DFT results

When Mn2SeTe (No. 115) (on the lattice of Cd2SeTe) is calculated with DFT-r2SCAN, the calculated electronic band gap is 0.78 eV. Experimentally, Mn2SeTe (alloy, P63mc) has a band gap of 2.7 eV (film, UV-visible optical transmission). We ran DFT-PBE on CoFe intermetallic (No. 166) and found that its near-Fermi-level density of states (DOS, window half-width ≈ 0.4 eV) is 1.351 states/eV per atom and its maximum spin magnetic moment on a single atom is 1.515 Bohr magnetons. In experiments on CoFe (Pm-3m), the ordered moment is 2.8 μB (for Fe, ordered alloy, approximate, neutron diffraction and magnetization). When InBNAs (P3m1) (at 2 GPa) is calculated with DFT (LDA), the volume is 13.6 A^3/atom. When zinc-blende GeSi (No. 216) is calculated with GFN1-xTB (tight binding), the relative total energy (I-4m2 phase taken as zero) is -422.7 meV/atom.